[CHGNet 0.3.0+D3(BJ) (machine-learned potential)] marcasite-type osmium diphosphide, uniaxially strained by -0.8% along [010]: volume = 14.4 Å³/atom; vs lab value: unstrained OsP2 (Pnnm): volume = 14.45 Å³/atom (120 K, diffraction)
[PBEsol] Ti3O (space group No. 149): lattice constant a = 5.097 Å, lattice constant c = 14.09 Å, density = 5.014 g/cm³, mean distance to the nearest neighbour = 2.089 Å, shortest distance from Ti to its first shell of neighbours = 2.088 Å, longest distance from Ti to its first shell of neighbours = 2.094 Å; vs lab value: a = 5.142, c = 14.308 Å (cell quoted from ICSD entry 36055)
[MEAM (force field)] Co2Pd (space group P-3m1), +1.5% uniaxial strain along [0001]: energy relative to the unstrained cell = 2.568 meV/atom, uniaxial stress, positive in tension = 4.423 GPa
[PBEsol] Mo3Pt (space group No. 221): density = 13.26 g/cm³, mean distance to the nearest neighbour = 2.775 Å, lattice constant a = 3.925 Å, mean distance from the Pt site to its 12 nearest neighbours = 2.775 Å
[PBE+U] BaSrCuO3 (space group Imm2) (remark: doubtful: it includes the strain energy of another functional's geometry): energy relative to the C2/m order with 56% unlike pairs = 7.996 meV/atom
[optB88-vdW] Sn2S3Se (space group No. 156), external pressure of 2 GPa: calculated smallest direct gap = 0.908 eV
[EAM (force field)] W3Pt (space group No. 221): shear modulus (Hill average) = 42.72 GPa, Young's modulus (Hill average) = 118.4 GPa, elastic constant C11 = 203.3 GPa, elastic constant C12 = 157.6 GPa, elastic constant C44 = 64.89 GPa, Poisson's ratio (Hill average) = 0.386
[LDA] K3Cl2I (space group No. 187), external pressure of 8 GPa: volume = 25.3 Å³/atom